Experiment gives Ag2Se (P212121) a band gap of 0.2 eV (polycrystal). HSE06 predicts that cubic Ag$_2$Se [No. 224] has a theoretical smallest direct gap of 2.419 eV, a shear modulus (Hill average) of 1.16 GPa, a Young's modulus (Hill average) of 3.44 GPa, an elastic constant C11 of 36.93 GPa, an elastic constant C12 of 35.32 GPa and an elastic constant C44 of 1.48 GPa.
r²SCAN+D3(BJ) gives monoclinic SbAs$_5$S$_3$Se$_6$ [No. 8] (-1.5% uniaxial deformation along [100]) a theoretical smallest direct gap of 0.613 eV.
evGW0@r²SCAN predicts that tetragonal Ca$_2$AgCuS$_2$F$_2$ [No. 115] (lattice fixed to that of Sr$_2$AgCuS$_2$F$_2$) has a theoretical smallest direct gap of 1.978 eV and a median energy of the optical transitions of 6.659 eV.
PBEsol+D3 gives orthorhombic KTlCdSnS$_4$ [No. 23] a theoretical smallest direct gap of 2.152 eV.
HSE12s gives HfTiGe2O8 [Imm2] (+0.75% biaxial strain in the (001) plane) a theoretical smallest direct gap of 3.844 eV.
LDA predicts that orthorhombic BaPbHf$_2$O$_6$ [No. 25] has a theoretical smallest direct gap of 3.647 eV.
r²SCANh predicts that tetragonal MgCu$_2$HfTe$_4$ [No. 121] has a theoretical smallest direct gap of 1.762 eV.
DD-r²SCANH predicts that monoclinic Li$_3$AgH$_4$Se$_4$ [No. 3] (lattice fixed to that of NaLi$_3$H$_4$Se$_4$) has a theoretical smallest direct gap of 4.427 eV.
LDA gives monoclinic PbTiGeO$_5$ [No. 15] a theoretical smallest direct gap of 1.866 eV.
evGW@r²SCAN predicts that SnGeSSe [Pm] has a theoretical smallest direct gap of 1.090 eV.
HSE06 predicts that tetragonal RbMgNaTe$_2$ [No. 119] has a theoretical smallest direct gap of 2.713 eV and a hole mass (harmonic mean over directions) of 0.823 m_e.
HSE06@PBE gives monoclinic MgHg$_2$Zn$_3$S$_6$ [No. 8] a theoretical smallest direct gap of 1.960 eV.